First-principles data

Calculations on La4AgIn in P4/mmm with DFT-PBEsol yield a lowest ω_opt(Γ) (< 0 if imaginary) of 27.89 cm⁻¹.
With rVV10, we obtain for germanium telluride (GeTe) in P21 a V/N of 32.1 Å³/atom. As measured, GeTe (Fm-3m) has a volume of 27.16 Å³/atom (diffraction).
With DFT (LDA), we obtain for the (11-20) MgScCu2Ga2 surface in P-3m1 (8.5 Å film) a workfunction of 4.37 eV.
Calculations on a neutral Fe-on-Co antisite defect in Fe3RhCo2 in P4/mmm (24-atom cell) with DFT-PBEsol yield a DOS within ~0.4 eV of EF of 0.873 states/eV per atom, a degree of spin polarisation around EF of -50.68 %, a net spin magnetisation per cell of 52.56 μB and a max. atomic spin moment ms of 2.938 μB.
With DFT-PBEsol, we obtain for Cu-site Pt in TiWNiCu in P4mm (1 in 8) (remark: doubtful) a net spin magnetisation per cell of 0.000 μB.
With DFT-r2SCAN, we obtain for the neutral O vacancy (1-fold site) in BaScV2O8 in P-3m1 (36-atom cell) a DOS within ~0.4 eV of EF of 0.406 states/eV per atom, a degree of spin polarisation around EF of -22.66 %, a net spin magnetisation per cell of 0.952 μB and a max. atomic spin moment ms of 0.159 μB.
Calculations on La substituting for Hf in Hf3TiS8 in R-3m (1 in 12) with HSE06+D3(BJ) yield a computed widest gap in the density of states around EF of 1.077 eV and a computed E_gap (HOMO-LUMO) of 0.000 eV.
Calculations on the (100) surface of ZrCoGe in P4/nmm (7.6 Å film) with DFT-PBEsol yield a surface energy γ of 2.24 J/m^2.
Calculations on barium indate (Ba2In2O5) in C2/m with DFT-HSE06 yield a V/N of 17.2 Å³/atom. In experiments on Ba2In2O5 (Ima2), the volume is 16.97 Å³/atom (diffraction).
Calculations on the (11-20) CaAlAsO surface in P63mc (9.7 Å film) with SevenNet-l3i5 (machine-learned potential) yield a surface energy γ of 0.64 J/m^2.
Calculations on Se-site Cl (site 1 of 4) in Ag2CdSnSe4 in Pm (25% Cl) with DFT (LDA) yield a computed E_gap (HOMO-LUMO) of 0.000 eV.
Calculations on a neutral Y vacancy in Y2AgSn in P4/mmm (32-atom cell) with DFT-r2SCAN yield a DOS within ~0.4 eV of EF of 0.655 states/eV per atom.
Calculations on Au5Cu4 in I4/mmm with DFT-r2SCAN yield a DOS within ~0.4 eV of EF of 0.262 states/eV per atom.
Calculations on the (001) LaIrAl2 surface in Cmcm (7.3 Å film) with vdW-DF-C09 yield a DOS within ~0.2 eV of EF of 0.660 states/eV per atom.
Calculations on N-site O (site 2 of 2) in Zr3Ti2TaN6 in C2/m (1 in 18) with DFT-r2SCAN yield a DOS within ~0.4 eV of EF of 0.384 states/eV per atom.
With PET-OMAD-S (machine-learned potential), we obtain for ordered Mg0.5Cd0.25Hg0.25Te0.5Se0.5 in P1 a heat of formation of -0.66 eV per atom.
With SevenNet-l3i5 (machine-learned potential), we obtain for Ir4P5N3 in P1 a bulk elastic modulus of 148 GPa.
Calculations on the (110) surface of Ca2Au3Al4Si2 in Cmmm (4.1 Å film) with vdW-DF-cx (remark: doubtful: it includes the strain energy of another functional's geometry) yield a surface energy γ of 1.40 J/m^2.
With DFT-HSE06, we obtain for a neutral H interstitial in Ti3Zn2N in P4132 (24-atom cell, from the pure elements) (remark: doubtful: it includes the strain energy of another functional's geometry) a defect formation enthalpy ΔHf of -0.45 eV.
With MACE-MPA-0 (machine-learned potential), we obtain for the neutral Ba vacancy (site 1 of 2) in Ba2BiNbO6 in R3 (30-atom cell, from the pure elements) a defect formation enthalpy ΔHf of 5.16 eV.
With DFT-r2SCAN, we obtain for the (100) surface of MoRuAl4 in Cmmm (6.8 Å film) a surface energy γ of 1.66 J/m^2.
With PET-OMat-S (machine-learned potential), we obtain for ScPt5Zn4 in P4/mmm a heat of formation of -0.69 eV per atom.
With DFT-HSE06, we obtain for the (100) CdSnWO6 surface in P42nm (4.8 Å film) an average nearest-neighbor distance ⟨dNN⟩ of 1.874 Å, a vertical distance between the film's topmost and bottommost nuclei of 5.052 Å and a shortest interatomic distance of 1.768 Å.
With DFT-HSE06, we obtain for the (100) Ru3Rh surface in Imm2 (4.0 Å film) a DOS within ~0.2 eV of EF of 0.999 states/eV per atom.
Calculations on Co5Cu7 in Cmmm with MACE-MPA-0 (machine-learned potential) yield a heat of formation of 0.13 eV per atom.
Calculations on the (100) Mg2PtPd3 surface in Cmmm (6.0 Å film) with DFT-r2SCAN yield a surface energy γ of 1.62 J/m^2.
Calculations on Zn-site Cu in ordered Mg0.2Hg0.4Zn0.4Se in I-4m2 (1 in 10) with DFT-PBEsol (remark: doubtful: the moment doesn't fit the electron count, so bands are partly filled on this k-mesh) yield a net spin magnetisation per cell of 0.569 μB and a max. atomic spin moment ms of 0.139 μB.
With HISS, we obtain for a slab model of the (100) surface of BeTl2SiTe4 (about 8 Å thick (on the ordered crystal's own axes), with Se for the outermost Te) an ionization potential (IP) of 6.43 eV.
Calculations on Ir-site Ge in CuAu-type NbIr (1 in 16) with OFR2 yield a DOS within ~0.4 eV of EF of 0.772 states/eV per atom.
Calculations on a slab model of the (110) surface of Hf2NbGa (about 7 Å thick, with In for the outermost Ga) with v2-sregTM yield a workfunction of 4.63 eV.
With DFT-HSE06, we obtain for a neutral F interstitial in Ca2OsInO6 in P21/c (40-atom cell) (remark: not the ground state; doubtful) a computed widest gap in the density of states around EF of 0.756 eV.
Calculations on the (100) Ba2SnBi2 surface in P4/mbm (16.8 Å film) with DFT-HSE06 yield a computed band-gap energy of 0.00 eV.